r2SCAN meta-GGA run on Mg4Zr4ZnCd [No. 65] finished: heat of formation = -0.07 eV/atom
HSE06 hybrid DFT run on ordered Hf0.5Zr2.5Ru2 [No. 123] (remark: doubtful: it includes the strain energy of another functional's geometry) finished: heat of formation = -0.68 eV/atom
DFT (PBEsol) run on InTe [No. 140] finished: heat of formation = -0.25 eV/atom; vs experiment: formation enthalpy -17.2 kcal/mol (298 K)
PET-OMat-S (machine-learned potential) run on LaAu4 [No. 139] finished: heat of formation = -0.60 eV/atom
DFT (PBEsol) run on ThSi2-type USi2 finished: heat of formation = -0.31 eV/atom; vs experiment: formation enthalpy -131 kJ/mol (direct-reaction calorimetry)
r2SCAN meta-GGA run on CaMg3C6 [Pm] finished: heat of formation = -0.06 eV/atom
SevenNet-0 (machine-learned potential) run on Mo3Co [No. 223] finished: heat of formation = -0.05 eV/atom
rVV10 run on TiS2 [No. 186], 2D sheet, number of layers: 1 finished: heat of formation = -1.35 eV/atom
r2SCAN meta-GGA run on ordered Mo1.5W0.5S3 [No. 6] finished: heat of formation = -0.78 eV/atom
r2SCAN meta-GGA run on MgScHf [No. 129] finished: heat of formation = -0.02 eV/atom
PET-OMAD-S (machine-learned potential) run on Cs2AuCuSe2 [No. 12] finished: heat of formation = -0.72 eV/atom
SCAN+rVV10 run on Y2PtAg [No. 123] (remark: doubtful: it includes the strain energy of another functional's geometry) finished: heat of formation = -0.94 eV/atom
r²SCAN+SOC run on Cd3Hg2Se2Te3 [No. 8] (remark: doubtful: it includes the strain energy of another functional's geometry) finished: heat of formation = -0.46 eV/atom
SCAN+rVV10 run on MoCoGe [No. 62] (remark: doubtful: it includes the strain energy of another functional's geometry) finished: heat of formation = -0.16 eV/atom
PET-MAD-S 1.6 (machine-learned potential) run on ordered Ag4Al1.5Ga1.5 [No. 6] finished: heat of formation = 0.01 eV/atom
r2SCAN meta-GGA run on Ta2W2Mo [No. 166] finished: heat of formation = -0.08 eV/atom